Formula, Space group, Case, Functional, Remark, Result, expt.
Sr2RuSnO6, C2/m, uniaxial strain ε = +1% along [100], DFT (PBEsol), -, mean density of states in a window of roughly ±0.2 eV centred on EF 0.491 states/eV per atom; spin polarisation in the vicinity of the Fermi level -99.27 %; largest atomic spin magnetic moment 1.372 Bohr magnetons; strain-induced change in total energy 0.657 meV atom⁻¹; uniaxial tensile stress (negative in compression) 1.770 GPa, -
cobalt metal, Im-3m, -, r2SCAN meta-GGA, -, mean density of states in a window of roughly ±0.2 eV centred on EF 0.947 states/eV per atom; average Fermi velocity 4.885 10⁵ m/s; spin polarisation in the vicinity of the Fermi level -72.87 %; largest atomic spin magnetic moment 1.968 Bohr magnetons, "Co (Im-3m): ordered moment = 1.7 μB (film, for Co)"
Ti4MoN5, P-6m2, -, DFT (PBEsol), -, mean density of states in a window of roughly ±0.2 eV centred on EF 0.748 states/eV per atom, -
WC-type niobium(III) nitride, -, -, revPBE, -, mean density of states in a window of roughly ±0.2 eV centred on EF 0.110 states/eV per atom, -
CeAuSn, P6_3mc, -, PBE+D3, -, mean density of states in a window of roughly ±0.2 eV centred on EF 2.390 states/eV per atom; spin polarisation in the vicinity of the Fermi level 92.76 %; largest atomic spin magnetic moment 0.776 Bohr magnetons, -
OsRhAl2, Fm-3m, -, DFT (PBE), -, mean density of states in a window of roughly ±0.2 eV centred on EF 0.320 states/eV per atom; average Fermi velocity 7.974 10⁵ m/s; Voigt–Reuss–Hill shear modulus 128.2 GPa; Young's modulus (Voigt–Reuss–Hill average) 322.0 GPa; single-crystal elastic constant C11 378.6 GPa; single-crystal elastic constant C12 140.9 GPa, -
molybdenum diboride, P6/mmm, constrained to the VB2 lattice, LDA+SOC, -, mean density of states in a window of roughly ±0.2 eV centred on EF 0.406 states/eV per atom; average Fermi velocity 7.375 10⁵ m/s, -
VTiCN, R3m, -, SCAN, -, mean density of states in a window of roughly ±0.2 eV centred on EF 0.398 states/eV per atom; average Fermi velocity 4.505 10⁵ m/s, -
CuGaSSe, P-6m2, -, optB88-vdW, -, mean density of states in a window of roughly ±0.2 eV centred on EF 0.419 states/eV per atom, -
ordered W0.5Mo0.5Si2, Cmmm, -, rSCAN, -, mean density of states in a window of roughly ±0.2 eV centred on EF 0.067 states/eV per atom, -
ordered Mn3Al0.5In0.5, Pm-3, -, DFT (PBEsol), -, mean density of states in a window of roughly ±0.2 eV centred on EF 1.441 states/eV per atom; spin polarisation in the vicinity of the Fermi level 29.92 %; largest atomic spin magnetic moment 0.577 Bohr magnetons, -
C15 ScAl2, Fd-3m, -, SCAN, -, mean density of states in a window of roughly ±0.2 eV centred on EF 0.556 states/eV per atom, -
MnFeCo2Ni4, Pmm2, -, r2SCAN meta-GGA, -, mean density of states in a window of roughly ±0.2 eV centred on EF 0.628 states/eV per atom; spin polarisation in the vicinity of the Fermi level -52.53 %; largest atomic spin magnetic moment 3.389 Bohr magnetons, -
Hf2CN, Pmmn, "-2.4% biaxial strain in the (100) plane, other dimensions held", DFT (PBE), -, mean density of states in a window of roughly ±0.2 eV centred on EF 0.190 states/eV per atom; strain-induced change in total energy 30.66 meV atom⁻¹; mean in-plane stress σ∥ (positive = tensile) -17.18 GPa, -
ordered SnSe0.5Te1.5, Pm, -, DFT (PBEsol), doubtful, mean density of states in a window of roughly ±0.2 eV centred on EF 0.229 states/eV per atom, -
Sr2ZrNbO6, P4/mmm, at 4.5 GPa, DFT (PBE), -, mean density of states in a window of roughly ±0.2 eV centred on EF 0.206 states/eV per atom, -
AlB3N2P2, P3m1, -, GFN1-xTB (tight binding), -, mean density of states in a window of roughly ±0.2 eV centred on EF 0.196 states/eV per atom, -
Fe2Co3, I4/mmm, -, WC, -, mean density of states in a window of roughly ±0.2 eV centred on EF 1.047 states/eV per atom; largest atomic spin magnetic moment 2.532 Bohr magnetons, -
VNiSi, F-43m, +4.5% biaxial strain in the (111) plane, DFT (PBEsol), -, mean density of states in a window of roughly ±0.2 eV centred on EF 1.334 states/eV per atom; average Fermi velocity 1.298 10⁵ m/s; spin polarisation in the vicinity of the Fermi level 84.11 %; largest atomic spin magnetic moment 0.742 Bohr magnetons; mean in-plane stress σ∥ (positive = tensile) 13.19 GPa, -
ordered Si1.5Ge0.5C, P3m1, -, GFN1-xTB (tight binding), doubtful: it relaxed to a cell whose proportions differ from the given one's by over 8%, mean density of states in a window of roughly ±0.2 eV centred on EF 0.109 states/eV per atom; Voigt–Reuss–Hill shear modulus 74.93 GPa; Young's modulus (Voigt–Reuss–Hill average) 189.5 GPa; single-crystal elastic constant C11 227.2 GPa; single-crystal elastic constant C12 61.90 GPa; single-crystal elastic constant C13 83.34 GPa, -
Sr2ZrRuO6, I4/m, -, DFT-LDA, "doubtful: the average over energy may be far from the value at the Fermi level itself, and can even change the other way", mean density of states in a window of roughly ±0.2 eV centred on EF 0.323 states/eV per atom, -
Li2AuGa, F-43m, at 10 GPa, DFT (PBEsol), -, mean density of states in a window of roughly ±0.2 eV centred on EF 0.270 states/eV per atom; average Fermi velocity 11.01 10⁵ m/s, -
CeIr5, P6/mmm, -, DFT-LDA, -, mean density of states in a window of roughly ±0.2 eV centred on EF 1.271 states/eV per atom, -
GaAlPSb, R3m, -, r2SCAN+D3(BJ), doubtful, mean density of states in a window of roughly ±0.2 eV centred on EF 0.016 states/eV per atom, -